DFT results

LDA run on InSbSeTe2 in R3m, sheet, 3 layers (remark: doubtful) finished: work function = 4.58 eV
PBE+U run on rutile (TiO2), (001) slab, 5.9 Å film (remark: doubtful: it includes the strain energy of another functional's geometry) finished: surface energy = 1.19 J/m2 [experiment: TiO2 (rutile, P42/mnm): mean surface energy 2.2 J/m² (calorimetry)]
PBEsol run on Pt2Te3 in C2/m, no. 12, neutral Pt self-interstitial (Pt_i), 30-atom cell finished: density of states within about 0.4 eV of the Fermi level = 0.337 states/eV per atom
PBEsol run on ordered Mg0.5Zn0.5Ga0.5Al1.5O4 in R3m, no. 160 finished: formation energy = -2.67 eV/atom
PBEsol run on alpha-NaS in P-62m, no. 189, (10-10) slab, 17.5 Å film finished: electron affinity = 3.47 eV
LDA run on Cu2NI in I-4m2, no. 119 finished: volume = 18.6 Å³/atom
PBEsol run on CoCu in P-6m2, no. 187, (11-20) slab, 3.7 Å film finished: mean distance to the nearest neighbour = 2.314 Å, distance between the film's outermost nuclei = 2.437 Å, shortest distance between two atoms = 2.129 Å
PBE+D3(BJ) run on ordered HfS0.5Se0.5Te in Cm, no. 8, neutral Se vacancy (V_Se) (site 1 of 2), 24-atom cell, from the pure elements finished: formation energy = 3.98 eV
PBE run on zinc blende Si0.5Ge0.5 in F-43m, no. 216, (110) slab, 5.9 Å film, hydrogen-capped finished: electron affinity = 3.20 eV
PBEsol run on LiTaO3 in Cmcm, no. 63, (100) slab, 13.2 Å film finished: mean distance to the nearest neighbour = 1.893 Å, distance between the film's outermost nuclei = 12.59 Å, shortest distance between two atoms = 1.794 Å
r²SCAN run on ordered Mg0.25Cd0.25Zn0.5Se0.25S0.75 in Cm, no. 8 (remark: doubtful: it includes the strain energy of another functional's geometry) finished: energy of mixing from MgCdZn2Se4 and MgCdZn2S4 in the Cm structure = 7.965 meV/atom
PBE run on zircon-type BNbO4 finished: lattice constant a = 6.283 Å, lattice constant c = 5.510 Å [experiment: a = 6.214, c = 5.476 Å (diffraction)]